DFT results

We ran PBEsol on Au2Cu2O3 (gold copper oxide) in #141 (at the lattice parameters of Ag2Cu2O3) and found that its spin polarization P close to the Fermi level is 4.45 %.

We ran r2SCAN+D3(BJ) on HfPtVS6 (hafnium platinum vanadium sulfide) in #163 and found that its spin polarization P close to the Fermi level is 90.84 %, its maximum site-projected spin moment is 1.256 Bohr magnetons and its total energy with respect to the P312-ordered phase is -0.835 meV per atom.

When LaSm3N4 (lanthanum samarium nitride) in #221 (under uniaxial strain of -3.6% in the [110] direction, other dimensions fixed) is calculated with PBEsol, the spin polarization P close to the Fermi level is 97.96 %, the maximum site-projected spin moment is 5.054 Bohr magnetons, the strain energy is 16.05 meV per atom and the uniaxial stress (tension positive) is -9.105 GPa.

We ran r2SCAN on Co3RuNi4Si4 (cobalt ruthenium nickel silicide) in #8 and found that its spin polarization P close to the Fermi level is -32.61 %, its maximum site-projected spin moment is 1.280 Bohr magnetons and its total energy with respect to the Pm-ordered phase is 1.700 meV per atom.

We ran BLYP on Ba2CoZnSe6 (barium cobalt zinc selenide) in #225 and found that its spin polarization P close to the Fermi level is -31.71 % and its maximum site-projected spin moment is 0.751 Bohr magnetons.

When VHfSe3Te in #6 is calculated with rev-vdW-DF2 (remark: doubtful), the spin polarization P close to the Fermi level is 66.10 %.

When intermetallic HfCoPdIn in #216 is calculated with r2SCAN (remark: doubtful), the spin polarization P close to the Fermi level is 22.04 % and the maximum site-projected spin moment is 1.644 Bohr magnetons.

In the lab, NiO (Fm-3m) shows an ordered moment of 1.9 μB (rhombohedrally distorted rocksalt, antiferromagnetic, for Ni, 7.7 K, neutron powder diffraction). When bunsenite (NiO) is calculated with rVV10 (remark: not the ground state), the spin polarization P close to the Fermi level is -3.02 % and the maximum site-projected spin moment is 1.490 Bohr magnetons.

We ran BEEF-vdW on VNb2WSe8 in Pmm2 (remark: doubtful) and found that its spin polarization P close to the Fermi level is -10.89 %.

When Eu2Zn7Al in P-4m2 (+2% uniaxial strain along [110]) is calculated with r2SCAN, the spin polarization P close to the Fermi level is 48.33 %, the maximum site-projected spin moment is 6.842 Bohr magnetons and the uniaxial stress (tension positive) is 1.120 GPa.

When intermetallic RuAg6Pd2 in #71 (at the lattice parameters of RuPd2Pt6) is calculated with PBEsol, the spin polarization P close to the Fermi level is -52.03 %.

We ran WC on MnCo2Al in Fm-3m and found that its spin polarization P close to the Fermi level is 61.08 % and its maximum site-projected spin moment is 2.563 Bohr magnetons.